Compound  Symmetry  Case  Functional  Result  lab value
tetragonal CaGaN  #129  +1.6% biaxial strain in the (001) plane, other dimensions held  PET-OMAD-S (machine-learned potential)  E(ε) − E(0) 4.314 meV/atom; half-trace of the in-plane stress tensor (compression negative) 2.660 GPa  -
ZnGeN2  P3m1  -  PET-OMat-S (machine-learned potential)  formation energy -0.06 eV/atom  -
tetragonal BaCaNb2O6  #123  -  DFT (PBE)  frequency of the lowest Γ-point optical mode (negative values denote imaginary frequencies) -87.05 cm^-1  -
rock salt BaSe  -  +1.6% biaxial strain in the (001) plane  MACE-MPA-0 (machine-learned potential)  V/N 38.0 Å^3/atom  unstrained BaSe (Fm-3m): volume = 35.94 Å³/atom (diffraction)